compound  space group  case  theory  remark  result  experiment
Si5S6  C2/m  +0.8% uniaxial strain along [100]  PET-OMAD-S (machine-learned potential)  -  volume 17 Å³/atom  -
Ca1 O8 Rb2 Se2  R3̄m  -  GGA-PBEsol  -  shear modulus (Hill average) 20.04 GPa; Young's modulus (Hill average) 51.98 GPa; elastic constant C11 69.99 GPa; elastic constant C12 34.60 GPa; elastic constant C13 23.92 GPa  -
Cd1 O2 S2 Sr2 Zn1  P3m1  -  r²SCAN  -  bulk modulus 67 GPa  -
hexagonal Mn₃Sn  -  -  HSE03  -  volume 18 Å³/atom  volume 15.77 Å³/atom (diffraction)
Co1 Pd1 Ti4  P4/mmm  -  MACE-MPA-0 (machine-learned potential)  -  bulk modulus 158 GPa  -
Cl4 Cs1 Cu2 Tl1  I222  -  GGA-PBEsol  -  calculated band gap 2.8 eV  -
Nb1 S4 W1  P2/m  -  DFT-LDA  -  volume 18 Å³/atom  -
Co2TaAl  P4/mmm  on the lattice of Ti2TaAl  DFT-LDA  -  density of states within about 0.2 eV of the Fermi level 0.845 states/eV per atom; mean Fermi velocity 2.109 10⁵ m/s; spin polarisation near the Fermi level -23.57 %; largest spin moment on one atom 0.805 μB  unstrained Co2TaAl (Fm-3m): ordered moment 0.75 μB (for Co)
Ni7Mg  Fm-3m  +1% biaxial strain in the (001) plane  GGA-PBEsol  -  volume 11 Å³/atom  -
Al4 Cu1 Ni1 Ru2  P4mm  -  MACE-MPA-0 (machine-learned potential)  -  elastic constant C44 96.93 GPa; Poisson's ratio (Hill average) 0.268; longitudinal speed of sound in a polycrystal 6.469 km/s; transverse speed of sound in a polycrystal 3.641 km/s; elastic Debye temperature 511.3 K  -
Sn2GeSi5  Imm2  -  HSE12  doubtful: it includes the strain energy of another functional's geometry  energy relative to the Amm2 order 11.82 meV/atom  -
Br4 Mn1 Rb2  I4/mmm  -  MACE-MPA-0 (machine-learned potential)  not the ground state  elastic constant C44 6.52 GPa; Poisson's ratio (Hill average) 0.294; longitudinal speed of sound in a polycrystal 2.746 km/s; transverse speed of sound in a polycrystal 1.483 km/s; elastic Debye temperature 148.8 K  -
MgZrF₆ (magnesium fluorozirconate)  P4/mmm  +0.8% (001) biaxial strain  SevenNet-0 (machine-learned potential)  -  energy relative to the unstrained cell 1.554 meV/atom; mean in-plane stress, positive in tension 1.799 GPa  -
Cu1 Hf1 Sn1  P6₃/mmc  -  OFR2  doubtful: the k-mesh, or the interpolation on it, may be too coarse  density of states within about 0.2 eV of the Fermi level 0.347 states/eV per atom  -
Tl₂S (dithallium sulfide)  P3̄m1  fixed Tl₂Se cell  GGA-PBEsol  -  density of states within about 0.2 eV of the Fermi level 0.024 states/eV per atom; shear modulus (Hill average) 9.24 GPa; Young's modulus (Hill average) 23.22 GPa; elastic constant C11 35.74 GPa; elastic constant C12 12.48 GPa; elastic constant C13 11.79 GPa  -
Ga2 Gd9 Zn1  Cmmm  -  r²SCAN  -  bulk modulus 47 GPa  -
Heusler MnCo₂Ge  -  +2% (111) biaxial strain  SevenNet-0 (machine-learned potential)  -  energy relative to the unstrained cell 6.003 meV/atom; mean in-plane stress, positive in tension 4.199 GPa  -
Ga1 N4 Sc2 Y1  P1  Cm-ordered, unlike-pair fraction 54%  MACE-MPA-0 (machine-learned potential)  -  volume 12 Å³/atom  -
Co1 Ru1 Si3 W1  Pmm2  -  PET-OMat-S (machine-learned potential)  -  lowest optical phonon at the zone centre (negative if imaginary) 154.3 cm⁻¹  -
Al1 Ni1 Ru1  P3m1  -  r²SCAN  -  magnetic moment 0.2 μB/atom  -
Mn4Fe5Si3  Imm2  -  r²SCAN  -  density 6.749 g/cm³; mean distance to the nearest neighbour 2.474 Å; lattice constant a 4.071 Å; lattice constant b 12.21 Å; lattice constant c 5.772 Å; mean distance from the Mn site to its 8 nearest neighbours 2.503 Å  -
Cu3 Mn1 Se2 Te2  Cmm2  -  HSE  -  density of states within about 0.2 eV of the Fermi level 0.403 states/eV per atom; spin polarisation near the Fermi level 55.80 %; largest spin moment on one atom 3.993 μB  -
Hf2 Pt1 S6  R3̄  -  r²SCAN+D3(BJ)  doubtful  hole mass (harmonic mean over directions) 0.590 m_e  -
Bi1 Ge1 I6 Rb1  P312  -  GGA-PBEsol  -  formation energy -0.8 eV/atom  -